When HfZrGe2O8 in I-4 is calculated with DFT (r2SCAN) (remark: doubtful), the hole effective mass mh* harmonically averaged over directions is 1.481 m_0.

We ran DFT-PBEsol on TiSi2C3 in P3m1 (-0.75% biaxial strain in the (0001) plane) (remark: doubtful) and found that its hole effective mass mh* harmonically averaged over directions is 0.854 m_0.

We ran DFT-PBEsol on PdNaPSe4 in I4/mcm, no. 140 and found that its hole effective mass mh* harmonically averaged over directions is 1.036 m_0.

When PbAl2TiO6 in P4/mmm (at 2.5 GPa) is calculated with DFT-PBE (remark: doubtful), the hole effective mass mh* harmonically averaged over directions is 2.259 m_0.

When Zn2Pb2SeSTe2 in P3m1, no. 156 is calculated with DFT-PBE, the hole effective mass mh* harmonically averaged over directions is 0.526 m_0.

We ran mBJ on TaPb2FeO6 in C2/m, no. 12 and found that its hole effective mass mh* harmonically averaged over directions is 0.584 m_0 and its maximum spin magnetic moment on a single atom is 4.165 μB. Experimentally, TaPb2FeO6 (alloy, R3m) has an ordered moment of 3.08 μB (for Fe, 10 K, neutron powder diffraction).

When Pb2HfZrO6 in P4/mmm is calculated with DFT-PBE (remark: doubtful), the hole effective mass mh* harmonically averaged over directions is 1.681 m_0.

When ordered Hf0.75Ti0.25S2 in P2/m, no. 10 is calculated with DFT-PBE, the hole effective mass mh* harmonically averaged over directions is 0.593 m_0.

When h-boron nitride in P6_3/mmc, no. 194 (+5.4% shear strain between [1-100] and [11-20]) is calculated with GFN1-xTB (tight binding) (remark: doubtful), the hole effective mass mh* harmonically averaged over directions is 1.258 m_0.

When Ga2AlScO6 in R3, no. 146 is calculated with LDA (VWN), the hole effective mass mh* harmonically averaged over directions is 2.086 m_0.

When 24R-carborundum (+1% biaxial strain in the (0001) plane) is calculated with DFT-PBEsol, the hole effective mass mh* harmonically averaged over directions is 0.520 m_0, the E(ε) − E(0) is 3.712 meV per atom and the average in-plane stress (σxx + σyy)/2 (tensile > 0) is 5.709 GPa. Experimentally, unstrained SiC (6H, P63mc) has a hole mass of 1 m_e.

When InScAl4N6 in P3m1 is calculated with DFT-PBEsol, the hole effective mass mh* harmonically averaged over directions is 0.800 m_0.

We ran DFT (LDA) on GaInSeTe in P-6m2, no. 187 (remark: doubtful: the gap is so narrow that the bands may be inverted) and found that its hole effective mass mh* harmonically averaged over directions is 0.078 m_0.

When ordered ZnSe0.5Te0.5 in P3m1, no. 156 is calculated with PBE+D3, the hole effective mass mh* harmonically averaged over directions is 0.218 m_0, the Hill-averaged shear modulus GH is 20.67 GPa, the modulus of elasticity (Hill average) is 54.52 GPa, the elastic modulus C11 is 78.29 GPa and the elastic modulus C12 is 39.03 GPa.

When ScCu2InO4 in P2/m (-1% biaxial strain in the (001) plane) is calculated with revPBE (remark: doubtful), the hole effective mass mh* harmonically averaged over directions is 4.517 m_0.

When ordered PbSe0.25Te0.75 in P3m1, no. 156 is calculated with WC, the hole effective mass mh* harmonically averaged over directions is 0.354 m_0.

We ran DFT-PBEsol on ordered AlP0.5As0.5 in R3m, no. 160 and found that its hole effective mass mh* harmonically averaged over directions is 0.303 m_0, its Hill-averaged shear modulus GH is 42.49 GPa, its modulus of elasticity (Hill average) is 108.1 GPa, its elastic modulus C11 is 144.3 GPa and its elastic modulus C12 is 51.19 GPa.

We ran PBE+D3 on AlGaTlP3 in Imm2, no. 44 and found that its hole effective mass mh* harmonically averaged over directions is 0.159 m_0.

When InSbCl3I3 in P3 (on the lattice of BiSbCl3I3) is calculated with RPBE+D3 (remark: doubtful), the hole effective mass mh* harmonically averaged over directions is 3.014 m_0.

When VGaY2O7 in Cm, no. 8 (-0.75% uniaxial strain along [010]) is calculated with DFT-PBEsol (remark: doubtful), the hole effective mass mh* harmonically averaged over directions is 4.059 m_0.

We ran DFT (r2SCAN) on ordered In1.5Ga0.5S3 in R3, no. 146 (+3% biaxial strain in the (0001) plane, other dimensions held) and found that its hole effective mass mh* harmonically averaged over directions is 0.758 m_0, its E(ε) − E(0) is 23.72 meV per atom and its average in-plane stress (σxx + σyy)/2 (tensile > 0) is 5.564 GPa.

When KNiPS4 in P42/mnm (+2% biaxial strain in the (001) plane) is calculated with DFT-PBE (remark: doubtful), the hole effective mass mh* harmonically averaged over directions is 4.622 m_0.

We ran GLLB-SC on Sr3SiSe in P3m1, no. 156 (at 2 GPa) and found that its hole effective mass mh* harmonically averaged over directions is 0.667 m_0.

When cubic perovskite rubidium lead trichloride (at 0.5 GPa) is calculated with GLLB-SC, the hole effective mass mh* harmonically averaged over directions is 0.218 m_0.